the (10-10) CsVMo2O8 surface in P-3m1, #164 (14.7 Å thick layer) was studied in r2SCAN, where its EA equals 3.80 eV.
the (100) FrVTe2 surface in C2/c, #15 (11.3 Å thick layer) was studied in r2SCAN, where its work function φ equals 3.63 eV.
Within HISS, the (110) BeO surface in F-43m, #216 (13.4 Å thick layer) is found to have a calculated lowest direct bandgap of 8.271 eV. When bulk BeO (P63mc) is measured, the band gap is 10.5 eV.
A neutral Tl-on-K antisite (site 1 of 2) in K2TlAsCl6 in R3 (30-atom cell, from the pure elements) was studied in LDA (remark: doubtful: it includes the strain energy of another functional's geometry), where its defect formation energy equals 2.32 eV.
A neutral Al vacancy (site 2 of 2) in ordered AlAs0.25Sb0.75 in I-42m, #121 (supercell of 32 atoms) was studied in HSE06, where its calculated largest energy gap near the Fermi level equals 1.026 eV and its calculated HOMO-LUMO gap equals 0.000 eV.
Within PBEsol, the (100) Rh4Ni3Ge surface in I4/mmm, #139 (3.8 Å thick layer) is found to have a calculated band gap Eg of 0.00 eV.
Within r2SCAN, the (101) surface of Ag2Cu in P4/nmm (8.2 Å film) is found to have a mean nearest-neighbour distance of 2.632 Å, a geometric slab thickness excluding atomic radii of 7.501 Å and a minimum nearest-neighbour distance of 2.409 Å.
the (100) SrGeOSe2 surface in P212121, #19 (7.0 Å thick layer) was studied in HISS, where its calculated band gap Eg equals 3.72 eV. As measured, bulk SrGeOSe2 (P212121) has a band gap of 3.16 eV (UV-vis diffuse reflectance).
The (101) surface of Nb5IrRh4 in P4/mmm (8.4 Å film) was studied in PBEsol, where its work function φ equals 4.24 eV.
Within PBEsol, Sr3LaRuZnO8 in Amm2, #38 is found to have a ΔEf of -2.40 eV per atom.
Within PBEsol, ZrNi2 in Fd-3m, #227 is found to have a density of states N(E) averaged over approximately EF ± 0.4 eV of 1.056 states/eV per atom.
A neutral Na vacancy in NaFe2BiO6 in R3, #146 (supercell of 40 atoms) was studied in r2SCAN+rVV10, where its net magnetic moment of the simulation cell (spin only) equals 31 μB and its highest spin magnetic moment among all atomic sites equals 3.396 μB.